DFT results

With r²SCAN, we obtain for Ga substituting for Zn (site 2 of 4) in Cd3HgZn4Te8 (R3m) (1 in 12) a lattice constant a of 4.491 Å, a lattice constant c of 88.30 Å, a mean distance from the doped site to its 4 nearest neighbours of 2.802 Å and a change in volume per atom of 0.841 %. With r²SCAN, we obtain for As substituting for B in Mg3BN3 (P63/mmc) (1 in 8) a lattice constant a of 3.552 Å, a lattice constant c of 16.13 Å, a mean distance from the doped site to its 2 nearest neighbours of 1.748 Å and a change in volume per atom of 1.566 %. With r²SCAN, we obtain for L12 Fe3Pt (Pm-3m) a lattice constant a of 3.744 Å. Measurements on it find a = 3.72 Å. With r²SCAN, we obtain for a sodium dopant on a scandium site (site 1 of 2) in orthorhombic discandium trisulfide (Fddd) (1 in 16) a lattice constant a of 7.399 Å, a lattice constant b of 10.42 Å, a lattice constant c of 22.27 Å, a mean distance from the doped site to its 6 nearest neighbours of 2.726 Å and a change in volume per atom of 0.500 %. Calculations on Ba2AgO4 (I4/mmm) with r²SCAN yield a lattice constant a of 4.164 Å, a lattice constant c of 13.05 Å, a density of 6.553 g/cm³, a mean distance to the nearest neighbour of 2.222 Å and a shortest distance between two atoms of 2.047 Å. With HSE, we obtain for InGa4P5 (I-4m2) a lattice constant a of 3.915 Å, a lattice constant c of 27.83 Å, a density of 4.271 g/cm³, a mean distance to the nearest neighbour of 2.387 Å and a shortest distance between two atoms of 2.370 Å. With r²SCAN, we obtain for Ga substituting for Zn (GaZn) in Rh2 Sn4 Zn1 (#166) (on 1 of 4 sublattice sites) a lattice constant a of 4.351 Å, a lattice constant c of 26.75 Å, a mean distance from the doped site to its 2 nearest neighbours of 2.474 Å and a change in volume per atom of 0.386 %. With r²SCAN, we obtain for Au2 Ba1 P4 (#70) a lattice constant a of 6.458 Å, a lattice constant b of 9.066 Å and a lattice constant c of 22.29 Å. Measurements on it find a = 6.517, b = 8.867, c = 21.844 Å (293 K, diffraction, on the paper's own axes). Calculations on Cd substituting for Si (CdSi) in α-cristobalite SiO2 (#92) (on 1 of 8 sublattice sites) with r²SCAN yield a lattice constant a of 5.043 Å, a lattice constant c of 7.471 Å, a mean distance from the doped site to its 4 nearest neighbours of 2.107 Å and a change in volume per atom of 10.42 %. Calculations on Fe substituting for B (FeB) in chalcopyrite CuBSe2 (#122) (on 1 of 10 sublattice sites) with r²SCAN yield a lattice constant a of 5.303 Å, a lattice constant c of 9.857 Å, a mean distance from the doped site to its 4 nearest neighbours of 2.357 Å and a change in volume per atom of 2.524 %. Calculations on Cr7 Fe1 (#166) with GGA-PBEsol yield a lattice constant a of 7.937 Å and a lattice constant c of 9.737 Å. Calculations on Sn5SSe4 (C2/m) with r²SCAN yield a lattice constant a of 14.01 Å, a lattice constant b of 4.230 Å, a lattice constant c of 10.36 Å, a density of 5.852 g/cm³, a mean distance to the nearest neighbour of 2.962 Å and a β of the conventional cell of 119.5 °. With r²SCAN, we obtain for As substituting for Si (AsSi) (site 5 of 10) in Si5 Sn1 (#156) (on 1 of 30 sublattice sites) a lattice constant a of 3.972 Å, a lattice constant c of 19.64 Å, a mean distance from the doped site to its 4 nearest neighbours of 2.478 Å and a change in volume per atom of 0.357 %. Calculations on Ge substituting for P (GeP) (site 3 of 3) in As1 B5 P3 Sb1 (#160) (on 1 of 12 sublattice sites) with r²SCAN yield a lattice constant a of 3.349 Å, a lattice constant c of 41.37 Å, a mean distance from the doped site to its 4 nearest neighbours of 2.080 Å and a change in volume per atom of 0.585 %. Calculations on Fe3IrSi4 (R3) with r²SCAN yield a lattice constant a of 6.401 Å and a lattice constant c of 7.839 Å. With r²SCAN, we obtain for P substituting for Sn (PSn) (site 2 of 4) in Ge1 Si2 Sn2 (#1) (on 1 of 12 sublattice sites) a lattice constant a of 4.169 Å, a lattice constant b of 5.911 Å, a lattice constant c of 11.00 Å, a mean distance from the doped site to its 4 nearest neighbours of 2.521 Å and a change in volume per atom of -1.452 %. With HSE, we obtain for MnVP2O8F2 (P-1) a lattice constant a of 5.051 Å, a lattice constant b of 5.106 Å and a lattice constant c of 7.284 Å. With r²SCAN, we obtain for Hf substituting for Zr (HfZr) (site 2 of 2) in Ni3Ti-type ZrPt3 (on 1 of 8 sublattice sites) a lattice constant a of 5.686 Å, a lattice constant c of 9.291 Å, a mean distance from the doped site to its 12 nearest neighbours of 2.840 Å and a change in volume per atom of -0.146 %. With r²SCAN, we obtain for CaAg2ZnF8 (C2/m) a lattice constant a of 7.209 Å, a lattice constant b of 6.888 Å, a lattice constant c of 6.944 Å, a density of 4.576 g/cm³, a mean distance to the nearest neighbour of 2.054 Å and a β of the conventional cell of 95.08 °. Calculations on Ta substituting for Hf (TaHf) (next to 3 S and 3 Se) in Hf2 S1 Se3 (#156) (on 1 of 8 sublattice sites) with r2SCAN+D3(BJ) yield a lattice constant a of 3.687 Å, a lattice constant c of 12.23 Å, a mean distance from the doped site to its 6 nearest neighbours of 2.559 Å and a change in volume per atom of -1.661 %. With r²SCAN, we obtain for Sc substituting for Ca (ScCa) in Ca2 Sr1 Zn9 (#12) (on 1 of 6 sublattice sites) a lattice constant a of 9.514 Å, a lattice constant b of 5.487 Å, a lattice constant c of 9.103 Å, a mean distance from the doped site to its 16 nearest neighbours of 3.196 Å and a change in volume per atom of -1.568 %. With r²SCAN, we obtain for Cl6 In1 Mg1 V1 (#149) a lattice constant a of 6.391 Å. Calculations on Au1 C1 Nb2 (#166) with r²SCAN yield a lattice constant a of 3.165 Å and a lattice constant c of 20.80 Å. Calculations on Re substituting for Os in Y4OsBr4 (C2/c) (1 in 4) with r²SCAN yield a lattice constant a of 12.65 Å, a lattice constant b of 12.50 Å, a lattice constant c of 6.602 Å, a mean distance from the doped site to its 10 nearest neighbours of 2.987 Å and a change in volume per atom of 0.232 %. Calculations on Sb substituting for vanadium (Sb_V) in C1 V2 (#164) (on 1 of 18 sublattice sites) with r²SCAN yield a lattice constant a of 2.893 Å, a lattice constant c of 4.563 Å, a mean distance from the doped site to its 3 nearest neighbours of 2.339 Å and a change in volume per atom of 2.526 %. Calculations on Se substituting for As (SeAs) in As1 Sb3 Sc4 (#65) (on 1 of 4 sublattice sites) with r²SCAN yield a lattice constant a of 8.195 Å, a lattice constant b of 11.57 Å, a lattice constant c of 4.083 Å, a mean distance from the doped site to its 6 nearest neighbours of 2.878 Å and a change in volume per atom of 0.096 %. Calculations on Al substituting for Zn (AlZn) (site 3 of 3) in Hg1 Te4 Zn3 (#160) (16.7% Al doping) with r²SCAN yield a lattice constant a of 4.421 Å, a lattice constant c of 43.82 Å, a mean distance from the doped site to its 4 nearest neighbours of 2.695 Å and a change in volume per atom of 2.293 %. With r²SCAN, we obtain for Ni1 V1 (#129) a lattice constant a of 2.946 Å, a lattice constant c of 5.437 Å, a density of 7.717 g/cm³, a mean distance to the nearest neighbour of 2.423 Å and a shortest distance between two atoms of 2.423 Å. Calculations on Al substituting for Ga (AlGa) in Ga1 Ir7 (#225) (on 1 of 4 sublattice sites) with r²SCAN yield a lattice constant a of 7.679 Å, a mean distance from the doped site to its 12 nearest neighbours of 2.707 Å and a change in volume per atom of -0.135 %. Calculations on Bi substituting for Se (BiSe) (site 1 of 4) in Al2 Se6 Zn3 (#146) (on 1 of 24 sublattice sites) with r²SCAN yield a lattice constant a of 6.889 Å, a lattice constant c of 19.53 Å, a mean distance from the doped site to its 4 nearest neighbours of 2.656 Å and a change in volume per atom of 1.584 %. Calculations on Au1 Fe1 Pd2 (#123) with GGA-PBEsol yield a lattice constant a of 2.767 Å and a lattice constant c of 7.581 Å. With r²SCAN, we obtain for Bi substituting for Cu (BiCu) in Cu6 Mn1 O8 (#139) (on 1 of 12 sublattice sites) a lattice constant a of 6.456 Å, a lattice constant c of 9.096 Å, a mean distance from the doped site to its 4 nearest neighbours of 2.167 Å and a change in volume per atom of 2.900 %.